Calculated properties

When TaIr₇ intermetallic (Fm3̄m) is calculated with GFN1-xTB (tight binding), the V/N is 14.7 Å³ per atom. We ran r2SCAN on Ta₇Fe intermetallic (Im3̄m) and found that its V/N is 17.0 Å³ per atom. We ran LDA on InAl2As3 (Imm2) and found that its V/N is 23.9 Å³ per atom. When PtSSe (P3m1) (-0.5% strain applied along the [112̄0] axis) is calculated with r2SCAN+D3(BJ), the V/N is 19.8 Å³ per atom. We ran HSE06+D3 on C₃₈H₂₂ (P2₁/c) and found that its V/N is 10.5 Å³ per atom. As measured, it has a volume of 10.64 Å³/atom (173 K, diffraction). When Ti4InSnC2 (P-6m2) is calculated with PBEsol, the V/N is 14.6 Å³ per atom. When Mo4W5 (C2/m) (-1% biaxial strain in the (001) plane) is calculated with PBEsol, the V/N is 15.4 Å³ per atom. We ran PBEsol on TaCr₅ intermetallic (Cmmm) and found that its V/N is 12.3 Å³ per atom. When Y₆Ir₃CoNi₂Zn₃ (Imm2) (-1.5% strain applied along the [001] axis) is calculated with PET-MAD-S 1.6 (machine-learned potential), the V/N is 19.0 Å³ per atom. We ran r2SCAN on the magnesium mercury sulfide MgHg₅S₆ (R32) and found that its V/N is 25.4 Å³ per atom. We ran PET-OMAD-S (machine-learned potential) on Sc₃BN₄ (P6̄m2) and found that its V/N is 12.1 Å³ per atom. When LaNiSn intermetallic (P6₃/mmc) is calculated with PET-OMat-S (machine-learned potential), the V/N is 24.1 Å³ per atom. We ran LDA on MnPt3Ni4 (P4/mmm) (+0.5% biaxial strain in the (001) plane) (remark: not the ground state; doubtful) and found that its V/N is 12.1 Å³ per atom. We ran r2SCAN on the cesium zinc bismuth arsenide CsZn₄Bi₂As (P4/mmm) and found that its V/N is 27.4 Å³ per atom. We ran PBEsol on the manganese germanide Mn₃Ge (P6₃/mmc) (+2.4% strain applied along the [11̄00] axis) and found that its V/N is 11.6 Å³ per atom. When Pd₂Au₅AgHg intermetallic (P1) is calculated with r2SCAN, the V/N is 17.3 Å³ per atom.